Calculated properties

With MACE-MPA-0 (machine-learned potential), we obtain for rhombohedral Ti2GaO (R3m) (remark: without LO-TO splitting) a highest-frequency Γ mode without LO–TO splitting of 396 cm-1.
With DFT-PBEsol, we obtain for rhombohedral Zn3Ga2Se6 (R3) (-1% uniaxial strain along [0001]) (remark: without LO-TO splitting) a highest-frequency Γ mode without LO–TO splitting of 250 cm-1.
Calculations on cubic Pd3Cd (Pm-3m) with DFT-PBEsol (remark: without LO-TO splitting) yield a highest-frequency Γ mode without LO–TO splitting of 209 cm-1.
With DFT-PBEsol, we obtain for orthorhombic SnPb2SiO8 (Cmmm) (remark: without LO-TO splitting) a highest-frequency Γ mode without LO–TO splitting of 714 cm-1.
Calculations on rhombohedral La2Rh3Pt (R-3m) with MACE-MPA-0 (machine-learned potential) (remark: without LO-TO splitting) yield a highest-frequency Γ mode without LO–TO splitting of 208 cm-1.
With PET-MAD-S 1.6 (machine-learned potential), we obtain for trigonal IrAg2CuAl4 (P3m1) (+0.8% uniaxial strain along [11-20]) (remark: without LO-TO splitting) a highest-frequency Γ mode without LO–TO splitting of 367 cm-1.
With PET-OMat-S+D3(BJ) (machine-learned potential), we obtain for trigonal HfZrTiS6 (P3m1) (remark: without LO-TO splitting) a highest-frequency Γ mode without LO–TO splitting of 361 cm-1.
With EAM (force field), we obtain for tetragonal CoNi3 (I4/mmm) (remark: without LO-TO splitting) a highest-frequency Γ mode without LO–TO splitting of 319 cm-1.
With PET-OMat-S (machine-learned potential), we obtain for tetragonal Mo2VRh (P4/mmm) (remark: without LO-TO splitting) a highest-frequency Γ mode without LO–TO splitting of 271 cm-1.
With DFT-PBEsol, we obtain for Y3In (P4/mmm) (remark: without LO-TO splitting) a highest-frequency Γ mode without LO–TO splitting of 151 cm-1.
Calculations on rhombohedral Pb2ZrNbO6 (R3m) with hybrid DFT (HSE06) (remark: doubtful: a missing or small moment may come from starting with too little spin, or none; without LO-TO splitting) yield a highest-frequency Γ mode without LO–TO splitting of 762 cm-1.
Calculations on cubic Pt4AlGa3Ge4 (P-43m) with DFT-PBEsol (remark: without LO-TO splitting) yield a highest-frequency Γ mode without LO–TO splitting of 275 cm-1.
With DFT-PBEsol, we obtain for tetragonal CuAgZnSiSe4 (I-4) (remark: without LO-TO splitting) a highest-frequency Γ mode without LO–TO splitting of 392 cm-1.
As measured, unstrained SrCO3 (Pnma) has a highest zone-centre phonon of 1546 cm⁻¹ (298 K, Raman spectroscopy). With DFT (r2SCAN), we obtain for rhombohedral SrCO3 (R3m) (+1.5% uniaxial strain along [0001]) (remark: without LO-TO splitting) a highest-frequency Γ mode without LO–TO splitting of 1437 cm-1.
With DFT-PBEsol, we obtain for cubic MgYPdRh (F-43m) (remark: without LO-TO splitting) a highest-frequency Γ mode without LO–TO splitting of 254 cm-1.
With PET-MAD-S 1.6 (machine-learned potential), we obtain for trigonal InSb3N2As2 (P3m1) (remark: without LO-TO splitting) a highest-frequency Γ mode without LO–TO splitting of 579 cm-1.
With DFT-PBEsol, we obtain for hexagonal Ti3Co2Ag3 (P-62m) (remark: without LO-TO splitting) a highest-frequency Γ mode without LO–TO splitting of 256 cm-1.
Calculations on Ba3Hg2Cd2As4 (P-3m1) with MACE-MPA-0 (machine-learned potential) (remark: without LO-TO splitting) yield a highest-frequency Γ mode without LO–TO splitting of 150 cm-1.
Calculations on trigonal K2Sn2PSb (P3m1) with DFT (r2SCAN) (remark: without LO-TO splitting) yield a highest-frequency Γ mode without LO–TO splitting of 272 cm-1.
Calculations on cubic TaRuFeZn (F-43m) with DFT (r2SCAN) (remark: without LO-TO splitting) yield a highest-frequency Γ mode without LO–TO splitting of 225 cm-1.
With DFT-PBEsol, we obtain for rhombohedral Sc3As2 (R-3m) (remark: without LO-TO splitting) a highest-frequency Γ mode without LO–TO splitting of 344 cm-1.
With PET-OMAD-S (machine-learned potential), we obtain for orthorhombic Sr2ZnSi (Amm2) (remark: without LO-TO splitting) a highest-frequency Γ mode without LO–TO splitting of 258 cm-1.
With SevenNet-0 (machine-learned potential), we obtain for orthorhombic NaInSeTe (I2_12_12_1) (remark: doubtful: it relaxed to a cell whose proportions differ from the given one's by over 8%; without LO-TO splitting) a highest-frequency Γ mode without LO–TO splitting of 179 cm-1.
With DFT-PBEsol, we obtain for rhombohedral Hg2SeTe (R3m) (remark: without LO-TO splitting) a highest-frequency Γ mode without LO–TO splitting of 167 cm-1.